Computed values

AuAg2LiNa2C6 (C2) was studied in HSE06, where its atomic volume equals 20 Å³/atom. Within GLLB-SC, MgZn3Se4 (P3m1) (on the lattice of MgZn3S4) is found to have a calculated band-gap energy of 3.3 eV. TlAgTe (Pnma) was studied in PBE0, where its calculated band-gap energy equals 1.7 eV. strontium zinc oxide (R-3m) was studied in r2SCAN+D4, where its lowest optical phonon frequency at Γ (imaginary shown as negative) equals 118.8 cm⁻¹, its direction-averaged optical dielectric constant equals 3.202, its directionally averaged long-wavelength refractive index equals 1.789 and its linear birefringence (e-ray index minus o-ray index) equals 0.142. Within optB88-vdW, CrC4 (Pnnm) (in the unit cell of CrB4) is found to have an average DOS within approximately ±0.4 eV of the Fermi level of 0.406 states/eV per atom. CdZn2BeS4 (P-42m) (in the unit cell of BeZn2CdSe4) was studied in PBEsol, where its calculated direct band gap equals 1.594 eV. Within PBEsol, GdAsO4 (I41/amd) (+2.25% shear strain between [110] and [001]) (remark: without LO-TO splitting) is found to have an ω_max(Γ) of 848 cm⁻¹. In the lab, unstrained GdAsO4 (I41/amd) shows a highest zone-centre phonon of 887 cm⁻¹ (polarised Raman). Bi2Se3 (P-421c) was studied in SevenNet-l3i5 (machine-learned potential), where its atomic volume equals 35 Å³/atom. Experimentally, Bi2Se3 (R-3m) has a volume of 28.38 Å³/atom (diffraction). yttrium fluoroselenide (P4/nmm) was studied in HSE06, where its enthalpy of formation equals -2.6 eV per atom. Within r2SCAN, Bi2CoO6 (P-31m) (remark: without LO-TO splitting) is found to have an ω_max(Γ) of 511 cm⁻¹. Within PET-OMat-S (machine-learned potential), NiRuW2 (Pmm2) (under uniaxial strain of +2% in the [001] direction) is found to have an atomic volume of 14 Å³/atom. Within LDA, Ti5Rh3 (Im-3m) is found to have an atomic volume of 14 Å³/atom.